DFT results

When rhombohedral Cr1 In1 O2 (R-3m, no. 166) is calculated with DFT-r2SCAN, the calculated bandgap energy is 0.0 eV. When WCo2Al3 (P4/mmm) is calculated with DFT-r2SCAN, the calculated bandgap energy is 0.0 eV. When H4NF (P-43m) is calculated with DFT-PBEsol, the calculated bandgap energy is 6.7 eV. When tetragonal As1 Pd1 Ru1 (P4/nmm, no. 129) is calculated with r2SCAN+SOC, the calculated bandgap energy is 0.0 eV. We ran B3LYP on LaPdBi (F-43m) and found that its calculated bandgap energy is 1.0 eV. Experimentally, it has a band gap of 0.05 eV (polycrystal, Arrhenius slope of high-temperature resistivity). When tetragonal Ag5 Hf1 (P4/mmm, no. 123) (+2% biaxial strain in the (001) plane) is calculated with DFT-HSE06, the calculated bandgap energy is 0.0 eV. When rhombohedral Ag1 Br2 Rb1 (R-3m, no. 166) (on the lattice of RbKBr2) is calculated with DFT-HSE06, the calculated bandgap energy is 3.4 eV. We ran optB86b-vdW on rhombohedral Al1 Fe2 Ni2 (R-3m, no. 166) and found that its calculated bandgap energy is 0.0 eV. When Na2BiOF5 (I4mm) is calculated with DFT-r2SCAN, the calculated bandgap energy is 2.4 eV. We ran DFT-HSE06 on Y6InBiO2 (Fm-3m) (+0.5% uniaxial strain along [110]) and found that its calculated bandgap energy is 0.0 eV. When tetragonal ordered Hf0.5Ti0.5Te2 (I-4m2, no. 119) is calculated with SCAN+rVV10, the calculated bandgap energy is 0.0 eV. When LiNbF6 (Fm-3m) is calculated with PBE0, the calculated bandgap energy is 8.3 eV. When orthorhombic C1 Nb3 (Cmcm, no. 63) is calculated with r2SCAN+D3(BJ)-ATM, the calculated bandgap energy is 0.0 eV. We ran DFT-PBEsol on rhombohedral As2 B4 P1 Sb1 (R3m, no. 160) and found that its calculated bandgap energy is 0.4 eV. We ran DFT-HSE06 on CaF2-type nickel disilicide (+2.25% biaxial strain in the (110) plane, other dimensions held) and found that its calculated bandgap energy is 0.0 eV. We ran RS-DDH on TlNbOBr4 (C2) and found that its calculated bandgap energy is 2.1 eV.